| formula | symmetry | case | theory | remark | result | experimental value |
|---|---|---|---|---|---|---|
| V10CoBiSb4 | I422 | - | PBE | - | largest spin moment on one atom 0.290 μB | - |
| CrNb3Se6 | P6_322 | - | PBE | - | net moment 0.30 μB/atom | - |
| L12 Mg3In | Pm-3m | - | PBE | doubtful | volume 22.9 Å³/atom | - |
| KRbCu2F6 | Fm-3m | - | rSCAN | doubtful: it includes the strain energy of another functional's geometry | energy of formation -2.33 eV/atom | - |
| hexagonal boron nitride | - | -2.4% uniaxial strain along [1-100] | LDA | doubtful | hole mass (harmonic mean over directions) 1.095 m_e | - |
| ReMnCa3Se7 | I4mm | - | PET-OMat-S (machine-learned potential) | - | energy of formation -0.83 eV/atom | - |
| D03 triiron silicide | - | at 10 GPa | r2SCAN | - | net moment 1.56 μB/atom | Fe3Si (Fm-3m) at ambient pressure: saturation moment per atom 1.2 μB (saturation magnetization) |
| Ta3C2 | P6_3/mmc | - | SCAN | - | density of states within about 0.2 eV of the Fermi level 0.548 states/eV per atom | - |
| tungsten trisulphide | Pm-3m | at 4 GPa | SCAN | - | density of states within about 0.2 eV of the Fermi level 0.566 states/eV per atom; mean Fermi velocity 5.844 10⁵ m/s | - |
| Ti2Sn3O10 | P-421m | - | r2SCAN | - | volume 11.4 Å³/atom | - |
| sodium yttrium sulfide | R-3m | - | PBEsol | without LO-TO splitting | top optical phonon 272 cm-1 | highest zone-centre phonon 279 cm⁻¹ (powder, Raman) |
| SiO2 | P6222 | - | PBE0@PBE | - | calculated band gap 8.14 eV | SiO2 (phase not stated): band gap 9.0 eV (300 K) |
| AlPtFeMn | F-43m | - | PBEsol | - | density 10.89 g/cm³; mean distance to the nearest neighbour 2.545 Å; lattice constant a 5.877 Å; mean distance from the Pt site to its 8 nearest neighbours 2.545 Å | - |
| NiTi3Si4 | Pmc2_1 | - | rSCAN | - | volume 14.2 Å³/atom | - |
| NiPtFe6 | P4/mmm | -0.75% uniaxial strain along [110] | PET-OMat-S (machine-learned potential) | doubtful: it relaxed to a cell whose proportions differ from the given one's by over 8% | volume 12.2 Å³/atom | - |
| ordered Si0.5Ge0.25Sn0.25 | Pm | +4.5% biaxial strain in the (010) plane, other dimensions held | r2SCAN | - | lowest optical phonon at the zone centre (negative if imaginary) 57.20 cm⁻¹ | - |